Computed values

Q: What does r²SCAN give for Ag3ReO4Se (P213) (remark: no self-trapped carrier was found)?
A: The electron self-trapping energy is 0.00 eV.

Task: estimate the r²SCAN+rVV10 result for zirconium disulfide (P63/mmc).
Answer: net moment 0.00 μB per atom

Task: estimate the r²SCAN result for Sc2Zr3H4S2 (I4/mmm).
Answer: theoretical band gap 0.00 eV

Task: estimate the r²SCAN result for Ti9Be4C9 (R-3m).
Answer: shear modulus 202 GPa and Young's modulus 473 GPa

Q: What does r²SCAN+rVV10 give for CdZn2MnN16H32Cl8 (P2/m)?
A: The shear modulus is 15 GPa and the Young's modulus is 39 GPa.

Task: estimate the r²SCAN result for a (0001)-oriented surface of Ta6Au2C3 (R-3m).
Answer: adsorption energy of whole H2O in r2SCAN -0.30 eV

Q: What does r²SCAN give for Gd2GaHf3N3 (C2/m)?
A: The density is 11.09 g/cm³, the cohesive energy is 6.38 eV/atom and the states at Fermi level is 0.257 per eV per atom.

Task: estimate the r²SCAN result for CuV2O5 (P-1).
Answer: volume 11.5 Å³ per atom

Task: estimate the HSE result for strontium orthostannate (P42/ncm).
Answer: theoretical least direct gap 4.64 eV, theoretical band gap with spin-orbit coupling 4.64 eV, density 5.73 g/cm³ and energy above competing phases -13 meV/atom
Experiment gives Sr2SnO4 (Cmce) an optical gap of 4.6 eV (roughly, at an unstated temperature, by optical absorption).

Task: estimate the r²SCAN result for Sc3Ni5B2 (P4/mbm) (remark: the magnetic order is undecided).
Answer: net moment 0.08 μB per atom

Q: What does r²SCAN give for Heusler Fe2VSi?
A: The gain of a non-collinear order over the lowest collinear one is 0.0 meV per magnetic atom, the gain of a non-collinear order with the crystal held is 0.0 meV per magnetic atom, the gain of a non-coplanar order over the lowest flat or collinear one is 0.0 meV per magnetic atom, the gain of the lowest order found, collinear or not, over the try's own is 0.0 meV per magnetic atom, the net moment per magnetic atom with spins free to turn is 0.00 μB and the magnetisation with spins free to turn is 0.00 T.

Task: estimate the r²SCAN+rVV10 result for K8Sr8PbSn7HCl38F (P1).
Answer: density 3.38 g/cm³, energy above competing phases 33 meV/atom and cohesive energy 3.75 eV/atom